r²SCAN+rVV10 run on A15 V3Si [Pm-3n] finished: average DOS within approximately ±0.4 eV of the Fermi level = 1.181 states/eV per atom
HSE06@PBE run on AlGaAs2 [Cm], (010) surface, 6.0 Å film finished: IP = 5.76 eV
PBE run on hcp K(0001) surface [P63/mmc], 11.7 Å thick finished: E_surf = 0.10 J/m2 [measured: K (bcc, Im-3m): mean surface energy 0.149 J/m²]
PBE+D4 run on zinc blende InSb [F-43m] finished: B_0 = 42 GPa [measured: bulk modulus 48.1 GPa (single crystal, 0 K, ultrasonic pulses)]